Simulation summary

At the PET-OMAD-S (machine-learned potential) level, L12 Co3Nb (Pm-3m) (-3% biaxial (001) strain at constant perpendicular cell length) (remark: without LO-TO splitting) shows a highest Γ-point phonon frequency of 294 cm-1.

At the r2SCAN level, SnZr3O8 (Pm-3m) shows a theoretical energy band gap of 1.04 eV.

According to PBE, Si2CGe (R3m) (-0.8% biaxial strain in the (0001) plane) has a theoretical energy band gap of 0.00 eV.

In the lab, Al3V (I4/mmm) shows a formation enthalpy of -111 kJ/mol, or -0.288 eV per atom (at 298 K, by calorimetry). At the LAK level, D022 Al3V (I4/mmm) shows a ΔHf of -0.36 eV/atom.

According to r2SCAN, ZrHf2SiO8 (I-4m2) (biaxial ε∥ = +1.5%, (001) plane) has an orientationally averaged effective hole mass (harmonic average) of 3.366 m₀, an E_strain of 5.730 meV atom⁻¹ and an average in-plane stress (σxx + σyy)/2 (tensile > 0) of 5.384 GPa.

At the rev-vdW-DF2 level, SnGeSb4Te8 (P2/m) (-1.5% uniaxial deformation along [100]) shows an E_strain of 1.209 meV atom⁻¹ and a uniaxial tensile stress (negative in compression) of -0.795 GPa.

At the MACE-MPA-0 (machine-learned potential) level, MgGeSi2N4 (I-4) shows a ΔHf of -0.73 eV/atom.

Experimentally, unstrained HfSiO4 (I41/amd) has a volume of 10.73 Å³/atom (diffraction). According to PET-OMat-S (machine-learned potential), HfSiO4 (Cmmm) (+0.75% uniaxial deformation along [001]) has a mean atomic volume of 10.4 Å³/atom.

According to PBE, HfGeZr2O8 (P1) (+0.75% uniaxial deformation along [100]) has a mean atomic volume of 11.6 Å³/atom.

According to revTPSS, Cu2Te (Fm-3m) (at 6 GPa) (remark: doubtful) has a near-Fermi-level density of states (DOS, window half-width ≈ 0.2 eV) of 0.029 states/eV per atom.

At the LDA level, PbSiCSn (P3m1) (remark: doubtful: it includes the strain energy of another functional's geometry) shows a ΔHf of 0.82 eV/atom.

Measurements on unstrained MnN2O6 (Pa-3) find a volume of 11.85 Å³/atom (diffraction). At the PET-OMat-S (machine-learned potential) level, MnN2O6 (Pa-3) (+2% uniaxial strain along [111]) shows a mean atomic volume of 13.4 Å³/atom.

At the AM05 level, an isolated sheet of MoSTe shows a lowest zone-center optical phonon frequency (negative if imaginary) of 156.8 cm-1.

According to PBE+D3(BJ), B2NP (Cmm2) has an orientationally averaged effective hole mass (harmonic average) of 0.474 m₀.

According to revPBE, NbNaO2 (P6_3/mmc) has a theoretical energy band gap of 1.46 eV.

At the PET-OMat-S (machine-learned potential) level, MnCdS2 (P3m1) (remark: not the ground state) shows a mean atomic volume of 24.1 Å³/atom.

At the WC level, Ti3VSi4 (Pm) shows a near-Fermi-level density of states (DOS, window half-width ≈ 0.2 eV) of 0.548 states/eV per atom.

At the PBEsol level, CuAu-ordered Ga2AsSb shows a Voigt–Reuss–Hill shear modulus of 34.91 GPa, a VRH Young's modulus of 87.39 GPa, a C11 of 110.0 GPa, a C12 of 23.56 GPa, a C13 of 41.96 GPa and a C33 of 92.66 GPa.

At the PBE+D3(BJ) level, Sn2W2SSe7 (P3m1) shows a density ρ of 7.554 g/cm3, an average nearest-neighbor distance of 2.622 Å, a lattice parameter a of 3.478 Å, a c of 24.96 Å and a mean bond length between the Sn site and its 6 nearest neighbours of 2.681 Å.

At the PET-OMat-S (machine-learned potential) level, Zn2SeTe (Pm) shows a mean atomic volume of 26.5 Å³/atom.

According to MACE-MPA-0 (machine-learned potential), ZrSi6C7 (R3m) has a mean atomic volume of 11.3 Å³/atom.

According to PBEsol, Ga2MgGeN4 (I-4) has a lowest zone-center optical phonon frequency (negative if imaginary) of 198.9 cm-1.

At the PBEsol+D3 level, Ga3P2As (Imm2) shows a ΔHf of -0.37 eV/atom.

According to GFN1-xTB (tight binding), SnSi3Ge4 (Amm2) (+2.4% uniaxial deformation along [010]) has an E_strain of 3.638 meV atom⁻¹ and a uniaxial tensile stress (negative in compression) of 2.002 GPa.

According to vdW-DF-cx, NaGaSSe (P3m1) (remark: doubtful: it includes the strain energy of another functional's geometry) has a ΔHf of -0.35 eV/atom.

According to LDA, WMoTe4 (P-3m1) (+1.6% biaxial strain in the (0001) plane, other dimensions held) has an orientationally averaged effective hole mass (harmonic average) of 1.388 m₀.

According to r2SCAN, Sn3ZrS8 (R-3m) (biaxial ε∥ = +1.5%, (0001) plane) has an orientationally averaged effective hole mass (harmonic average) of 1.020 m₀, an E_strain of 3.313 meV atom⁻¹ and an average in-plane stress (σxx + σyy)/2 (tensile > 0) of 1.437 GPa.

At the PBEsol level, Co2PtSi6 (Immm) shows a lattice parameter a of 3.822 Å, a lattice constant b of 5.608 Å, a c of 11.45 Å, a density ρ of 6.516 g/cm3 and an average nearest-neighbor distance of 2.330 Å.

In the lab, Pd2Si (P-62m) at ambient pressure shows a volume of 13.94 Å³/atom (diffraction). According to PBEsol, Pd2Si (P63/mmc) (at 1.5 GPa) has a mean atomic volume of 13.8 Å³/atom.

At the optB88-vdW level, HfWSTe3 (P3m1) shows a ΔHf of -0.64 eV/atom.

At the vdW-DF-cx level, Ge2SiC (Cm) (under uniaxial strain of +4.5% in the [001] direction, other dimensions fixed) shows a near-Fermi-level density of states (DOS, window half-width ≈ 0.2 eV) of 0.097 states/eV per atom.

At the optB86b-vdW+U level, Li4TaBiV2O12 (R3) (+2.4% biaxial strain in the (0001) plane) (remark: doubtful: it includes the strain energy of another functional's geometry) shows an E_strain of 5.741 meV atom⁻¹.